Ge5Si3 in P3m1, under uniaxial strain of +1.6% in the [1-100] direction, other dimensions fixed / PBE0 / calculated direct band gap: 1.520 eV
YScGaN3 in P3m1, -3.6% biaxial strain in the (0001) plane / DFT-PBEsol / calculated direct band gap: 1.407 eV
Ge6SSe2Te3 in C2/m, 1.5 GPa / DFT-PBE / calculated direct band gap: 0.215 eV
α-BiI in C2/m / DFT-HSE06 / calculated direct band gap: 1.192 eV; vs measured: band gap = 0.17 eV (roughly, a direct gap, at 80 K, by angle-resolved photoemission, on a single crystal)
2H-SiC, 15 GPa / DFT-PBEsol / calculated direct band gap: 3.973 eV; vs measured: SiC (3C, F-43m) at ambient pressure: smallest direct gap = 6.0 eV (298 K)
Sc2O3 in R3m, under uniaxial strain of +1% in the [1-100] direction, other dimensions fixed / WC / calculated direct band gap: 3.522 eV; vs measured: unstrained Sc2O3 (cubic, Ia-3): band gap = 6.0 eV
Ge3Sn2SiN8 in Pm, [100] axis strained uniaxially by +3% / HSE06@PBE / calculated direct band gap: 2.670 eV
Al2YBiO6 in I-42m, 4 GPa / DFT-PBEsol / calculated direct band gap: 2.741 eV